Simulation summary

At the r²SCAN level, AgMg3InS5 (C2/m) shows a mass density of 4.06 g/cm^3 and a cohesive energy E_c of 3.71 eV atom⁻¹. According to HSE, geikielite (MgTiO3) (R-3) has a calculated smallest valence-to-conduction band separation at the same k-point of 5.33 eV. In the lab, it shows a band gap of 3.7 eV (geikielite). According to r²SCAN, ordered Rb1.5Li0.5O (P42/mnm) has a magnetic moment per atom of 0.00 Bohr magnetons per atom. According to r²SCAN, NaCl (C2/m) has a magnetic moment per atom of 0.00 Bohr magnetons per atom. According to r²SCAN, CoRh2Zn (Fm-3m) has a highest magnetic moment on any atom of 2.44 μ_B, a magnetization of 0.85 T, an abs((N_↑ − N_↓)/(N_↑ + N_↓)) at E_F of 81 % and an E(lowest non-FM order) − E(FM) of 66 meV per magnetic atom. According to r2SCAN+rVV10, rhombohedral Bi (R-3m) has a volume per atom of 35.5 Å^3/atom. Experimentally, it has a volume of 35.38 Å³/atom (diffraction). According to r2SCAN+rVV10, Tl4CuHgO4 (C2/c) has a volume per atom of 21.7 Å^3/atom. At the r²SCAN level, Ba2AuGe3 (Fmmm) shows a magnetic moment per atom of 0.00 Bohr magnetons per atom. According to r²SCAN, LaHfN2 (P4/nmm) has a magnetic moment per atom of 0.00 Bohr magnetons per atom. According to GGA-PBE, cubic Laves phase CaPd2 has a volume per atom of 19.3 Å^3/atom. At the r²SCAN level, alpha-BBO (BaB2O4) shows an E_form of -2.90 eV atom⁻¹. At the GGA-PBE level, GaSCl (Pmn21) shows an E_form of -0.92 eV atom⁻¹. According to optB86b-vdW, Ca3InSnI5 (P3m1) has an E_form of -1.25 eV atom⁻¹. According to GGA-PBE, Ni2Mn5O12 (P-1) has a volume per atom of 10.4 Å^3/atom. According to r²SCAN, KMgP (P63/mmc) (NSP calculation) has a mass density of 1.90 g/cm^3 and a cohesive energy E_c of 2.65 eV atom⁻¹. At the GGA-PBE level, Ru2Os3IrZn2 (P-6m2) (NSP calculation) shows a mass density of 16.10 g/cm^3, a cohesive energy E_c of 6.08 eV atom⁻¹ and a total density of states (TDOS) at E_F of 0.63 per eV per atom.